Calculated properties

According to r2SCAN meta-GGA, SmRh2 in Fd-3m has a volume per atom of 18.0 Å³ per atom. Experiment gives SmRh2 (Fd-3m) a volume of 17.86 Å³/atom (diffraction).